C13H6Cl2N3O2 (P21/c): theory against experiment

Volume. Calculations give 12.19 Å³/atom with HSE06+D3, 11.8 Å³/atom with r2SCAN+D3(BJ), 11.65 Å³/atom with r2SCAN+rVV10 and 11.81 Å³/atom with rVV10. In the lab it is 12.42 Å³/atom (293 K, diffraction).